DFT results

TaPO (P21/c) / r2SCAN / density of electronic states g(E) within roughly 0.4 eV on either side of the Fermi level: 0.289 states/eV per atom
trigonal Te (P3221), I substituting for Te, under +1% of biaxial strain in the (0001) plane, 3.7% I / PBE+D3(BJ) / unit cell dimension a: 4.353 angstrom / lattice parameter c: 6.084 angstrom / ⟨dNN⟩ (dopant site, 2-fold coordination): 3.216 angstrom / volume change per atom: 3.138 %
Au₂P₃ (C2/m, No. 12), palladium-for-gold substitution (2-fold site), 1 out of 12 / PET-OMat-S (machine-learned potential) / energy of substitution: -0.3 eV
Al₆As₂PSb₃ (010) (Cm, No. 8), 6.2-Å-thick slab / PBEsol (remark: doubtful) / electron work function: 5.1 eV
MnP-type palladium monosilicide (010), 6.9-Å-thick slab / PBEsol / surface formation energy: 1.6 J m-2
Ga₃Al₂Sb₅ (Cm, No. 8), neutral antimony-on-gallium antisite defect (site 1 of 3), calculated in a cell of 30 atoms / PBEsol (remark: doubtful) / total spin magnetic moment of the cell: 0.442 μB / largest on-site spin moment: 0.038 μB
akimotoite (MgSiO3) (R-3), (0001) surface, 9.1 Å film / PBE / valence band maximum below the vacuum level: 5.1 eV
Hf₂NbN₃ (Immm, No. 71) / PBEsol / mean atomic volume: 11 A^3/atom
VTaSe₄ (P6̄m2, No. 187), neutral selenium vacancy (next to 3 Ta), calculated in a cell of 24 atoms / PBE+D3(BJ) / density of electronic states g(E) within roughly 0.4 eV on either side of the Fermi level: 0.416 states/eV per atom / degree of spin polarisation around EF: -17.93 % / total spin magnetic moment of the cell: 3.586 μB / largest on-site spin moment: 0.893 μB
Al2PAs (R3m), (11-20) surface, 4.0 Å film / HSE03 / theoretical bandgap energy: 2.6 eV
Hf2TiCN2 (P3m1) / PBEsol / elastic stiffness c33: 479.8 GPa / elastic stiffness c44: 205.2 GPa / Poisson's ratio from the Hill-averaged bulk and shear moduli: 0.221 / polycrystalline longitudinal sound velocity: 6.776 km/s / shear sound speed (polycrystalline): 4.056 km/s / Debye temperature from elastic constants: 601.3 K
TiSnS₄ (P2/m, No. 10), 2D slab, layer number N = 1 / vdW-DF / cleaving energy: 0.3 J m-2
Ca3SiO (Imma) / PBEsol / mean atomic volume: 20 A^3/atom; vs lab value: Ca3SiO (Pnma): volume = 20.98 Å³/atom (diffraction)
NbSiC₂ (R3m, No. 160) / SevenNet-l3i5 (machine-learned potential) / B0: 190 GPa
cubic strontium titanate (Pm3̄m, No. 221) / GW (G0W0 from PBE) / theoretical bandgap energy: 3.5 eV; vs lab value: band gap = 3.2 eV (298 K)
TaVN₂ (P6̄, No. 174) / PET-OMat-S (machine-learned potential) / enthalpy of formation: -1.0 eV atom⁻¹